Simulation summary

Calculations on monoclinic titanium disilicide (TiSi2) (P2_1/m, #11) with MACE-MPA-0 (machine-learned potential) yield a V/N of 14.3 Å3/atom. In experiments on TiSi2 (Fddd), the volume is 14.14 Å³/atom (diffraction).